Simulation summary

## HgTlAsSe in R3m
DFT (PBEsol) results
remark: without LO-TO splitting
highest Γ-point phonon frequency: 188 cm^-1

## WFe2Ni in P4/mmm
PET-OMat-S (machine-learned potential) results
elastic stiffness c44: 176.6 GPa
isotropic Poisson ratio (VRH): 0.244
longitudinal wave speed cL in a polycrystal: 5.335 km s⁻¹
transverse elastic wave velocity in the polycrystal: 3.104 km s⁻¹
Debye temperature (elastic): 451.0 K

## Sr2CrTaO6 in P4/mbm, spins alternating (100) planes
DFT (PBEsol) results
largest local magnetic moment (spin contribution): 2.452 Bohr magnetons
total energy with respect to the ferromagnetically initialized calculation: -224.1 meV per Cr atom

## GeH3Br in Cmc21
r2SCAN-L results
CBM effective mass: 0.58 m_0

## ordered Ca2Cu4Sn0.5Ge0.5As3 in I-42m
DFT (PBEsol) results
formation enthalpy: -0.51 eV/atom

## NaSbF6 in Fm-3m
SevenNet-0 (machine-learned potential) results
V/N: 18.8 Å3/atom
measured: volume = 17.13 Å³/atom (diffraction)

## P4Se3 in R-3m
r2SCAN+rVV10 results
near-Fermi-level density of states (DOS, window half-width ≈ 0.2 eV): 0.096 states/eV per atom

## CsKMgPb in Amm2
PET-OMAD-S (machine-learned potential) results
V/N: 43.4 Å3/atom

## BaNiPb2 in Cmcm
HSE06 hybrid DFT results
V/N: 28.1 Å3/atom

## CrInTe4 in P2/m, -4.5% uniaxial strain along [010]
DFT (PBEsol) results
a: 5.879 Å
lattice constant b: 3.690 Å
lattice parameter c: 7.478 Å
mass density: 7.008 g/cc
average nearest-neighbour interatomic distance: 2.688 Å
minimum first-shell coordination distance d_min of Te: 2.619 Å

## RhTeCl in C2/m
LC-ωPBE results
calculated lowest direct bandgap: 6.197 eV
measured: band gap = 0.7 eV (295 K, transmission EELS excitation onset)

## Sr3Hf2S7 in I4/mmm
r2SCAN meta-GGA results
formation enthalpy: -2.07 eV/atom

## UAsS in I4/mmm
SevenNet-l3i5 (machine-learned potential) results
lowest ω_opt(Γ) (< 0 if imaginary): 61.68 cm^-1

## NiCo3Ge3Si in R3
HSE12s results
calculated band-gap energy: 0.00 eV

## LiLuPdGe in F-43m
DFT (PBEsol) results
mh* (harmonic average over directions): 0.223 m_0
Hill-averaged shear modulus GH: 45.33 GPa
Young's modulus (Voigt–Reuss–Hill average): 118.6 GPa
elastic stiffness c11: 136.0 GPa
elastic stiffness c12: 86.72 GPa

## CaWMnP2 in I-4m2
PBEsol+SOC results
calculated band-gap energy: 0.00 eV

## ordered AuN2Te0.5Se0.5 in P-1, P-1 ordering, 100% unlike pairs
PET-OMat-S+D3(BJ) (machine-learned potential) results
remark: doubtful: it relaxed to a cell whose proportions differ from the given one's by over 8%
incompressibility: 8 GPa

## YbRuS3 in Pnma
HSE06 hybrid DFT results
remark: doubtful: it includes the strain energy of another functional's geometry
formation enthalpy: -0.93 eV/atom

## Ni4CuSn2Sb in I4/mmm
r2SCAN meta-GGA results
V/N: 16.4 Å3/atom

## C16H4Br4N4 in P-1, +2.4% equibiaxial strain in (100)
HSE06+D3 results
a: 5.906 Å
lattice constant b: 6.228 Å
lattice parameter c: 11.63 Å
mass density: 2.325 g/cc
average nearest-neighbour interatomic distance: 1.339 Å
minimum first-shell coordination distance d_min of Br: 1.873 Å

## SnSi2O6 in C222
r2SCAN meta-GGA results
mass density: 3.091 g/cc
average nearest-neighbour interatomic distance: 1.646 Å
a: 5.188 Å
lattice constant b: 9.558 Å
lattice parameter c: 5.869 Å
mean Sn-site bond distance (CN = 4): 1.923 Å

## ordered Zr2In0.5Ga0.5 in C2/m
SevenNet-0 (machine-learned potential) results
remark: doubtful: it relaxed to a cell whose proportions differ from the given one's by over 8%; without LO-TO splitting
highest Γ-point phonon frequency: 166 cm^-1

## ZnTiO3 in Pnma
evGW@r2SCAN results
50th-percentile optical transition energy: 8.265 eV

## HfS2 in R-3m
rev-vdW-DF2 results
mass density: 6.035 g/cc
average nearest-neighbour interatomic distance: 2.543 Å
a: 3.615 Å
lattice parameter c: 35.39 Å
mean Hf-site bond distance (CN = 6): 2.543 Å
measured: HfS2 (P-3m1): density = 6.03 g/cm³